Crystal & Symmetry & Functional & Remark & Result & experimental value \\
\hline
Ag5 Au2 In5 O48 S12 (011) & P2/m & r2SCAN meta-GGA & perhaps lowered by a distortion & surface energy 0.4 J m-2 & - \\
LuNi & Pnma & r2SCAN meta-GGA & - & formation enthalpy -0.5 eV atom⁻¹ & formation enthalpy -95 kJ/mol (give or take 0.023, by high-temperature direct synthesis calorimetry) \\
F24 In3 Li2 Na1 Rh4 & R$\bar{3}$ & r2SCAN meta-GGA & - & incompressibility 44 GPa & - \\
LiGd2SiB3O10 & P-1 & r2SCAN meta-GGA & - & magnetization M 0.0 μ_B/atom & - \\